Formula	Symmetry	System	Method	Volume per atom [Å3/atom]	expt.
AgBGeO4	I-4	-	TPSS	11.8	-
dihafnium sulfide	P-3m1	-	AM05	18.7	-
Sr3CaLi2	P4/mmm	-	BEEF-vdW	41.9	-
SnInSb	P3m1	-	r²SCAN-L	29.7	-
Li₂CsAs	R-3m	-	PBEsol+D3(BJ)	25.0	-
Zn₂NaKSb₂	P-3m1	-	r2SCAN	28.4	-
CaY2InN	P4/mmm	-	PBEsol	21.9	-
SrMg2F6	P-31m	-	r²SCAN+D3(BJ)	13.5	-
Hg₂GeSiBi₄	I-4	-	PBEsol	33.9	-
Ga₂In₃As₅	R3m	-	SevenNet-l3i5 (machine-learned potential)	27.3	-
barium diselenide	I4/mcm	-	PBEsol	30.2	BaSe2 (C2/c): volume 33.10 Å³/atom (diffraction)
SnGeSi	C2/m	-0.8% isotropic strain within the (100) plane	PET-OMAD-S (machine-learned potential)	25.0	-